Measurements on the (110) surface of CdTe (F-43m) find an ionisation energy of 5.8 eV ((110) face). With vdW-DF-C09, we obtain for the (110) surface of zinc-blende CdTe (F-43m) (9.3 Å film) an E_vac − E_VBM of 5.3 eV. Calculations on a freestanding sheet of vanadium disulfide (P-3m1) (1-layer-thick film) with DFT (r2SCAN) (remark: doubtful: it includes the strain energy of another functional's geometry) yield a ΔH_f of -1.0 eV atom⁻¹. Calculations on the (100) facet of perovskite gadolinium scandate (5.8 Å thick layer) with DFT (PBE) yield a mean distance to the closest neighbouring atom of 2.053 Å, a slab thickness between the outermost nuclei of 4.647 Å and a shortest interatomic distance d_min of 1.980 Å. With DFT (PBE), we obtain for the (110) facet of LuTiN2 (P4/mmm) (4.5 Å thick layer) a surface energy of 1.1 J/m². Calculations on Cs4SnPb3F12 (Im-3m) with SevenNet-0 (machine-learned potential) yield a ΔH_f of -2.5 eV atom⁻¹. With r2SCAN+D3(BJ), we obtain for zirconium tetrabromide (P2/c) a mean separation ⟨d⟩ between zirconium and its 6 closest neighbors of 2.653 Å. Calculations on the (001) surface of α-MgH2 (P42/mnm) (9.0 Å film) with PBE+D3 (remark: doubtful: it includes the strain energy of another functional's geometry) yield a surface energy of 0.9 J/m². With DFT (PBEsol), we obtain for ScIn3N4 (P-43m) a lattice constant a of 4.951 Å. With DFT-LDA, we obtain for a substitutional Te impurity at the S site (next to 3 Mo) in MoVS4 (P-6m2) (on 1 of 16 sublattice sites) (remark: doubtful: it includes the strain energy of another functional's geometry) a substitution energy of 1.7 eV. Calculations on the (11-20) surface of hcp Ir (P63/mmc) (8.3 Å film) with SevenNet-l3i5 (machine-learned potential) yield a surface energy of 2.5 J/m². With DFT (PBE), we obtain for the (10-10) surface of CrMnSe2 (P-3m1) (6.6 Å film) (remark: not the ground state) a magnetization M of 2.0 μ_B/atom. Calculations on BaSrZr2O6 (Fm-3m) with DFT (PBE) yield a ΔH_f of -3.3 eV atom⁻¹.